When monoclinic HfSn3S8 (C2/m, #12) (+1% equibiaxial strain in (100)) is calculated with MACE-MPA-0+D3(BJ) (machine-learned potential), the volume is 22.3 Å³/atom.

We ran LDA on RuCoPd2Si8 (P2/m) and found that its formation energy is -0.42 eV/atom.

We ran PET-OMat-S+D3(BJ) (machine-learned potential) on orthorhombic BaSrTiSnO6 (Pmmm, #47) (P = 2.5 GPa) and found that its volume is 13.0 Å³/atom.

We ran vdW-DF-cx on cubic ZrTa2 (Fd-3m, #227) and found that its lowest optical phonon at the zone centre (negative if imaginary) is 62.10 cm⁻¹.

When Fe2Mo (P63/mmc) is calculated with PET-OMat-S (machine-learned potential), the volume is 12.2 Å³/atom.

When hexagonal SrPtSb (P-6m2, #187) is calculated with PET-MAD-S 1.6 (machine-learned potential) (remark: without LO-TO splitting), the highest zone-center phonon frequency is 178 cm-1.

When a sheet of Zr2VWSe8 (under an in-plane biaxial strain of +3.6%) is calculated with PBEsol (remark: not the ground state), the work function is 5.25 eV.

We ran SevenNet-l3i5+D3(BJ) (machine-learned potential) on CsCl-type CsAu (Pm-3m, #221) (ε = +2.4% along [001], all other strain components zero) and found that its lowest optical phonon at the zone centre (negative if imaginary) is 56.03 cm⁻¹.

When rhombohedral ZnGeN2 (R3m, #160) (-0.8% equibiaxial strain in (0001)) is calculated with mBJ, the calculated band gap is 0.33 eV. Measurements on unstrained ZnGeN2 (beta-NaFeO2-type orthorhombic, Pna21) find a band gap of 3.4 eV (powder, UV-vis diffuse reflectance).

When SnGe2N4 (Imma) (-0.75% biaxial strain in the (001) plane) is calculated with HSE06@PBE, the calculated band gap is 1.67 eV.

When Pt8Ge3Si (P-6m2) is calculated with PBEsol, the formation energy is -0.32 eV/atom.

When tetragonal In4Ga3AlN8 (P-4, #81) is calculated with PET-MAD-S 1.6 (machine-learned potential), the bulk modulus is 164 GPa.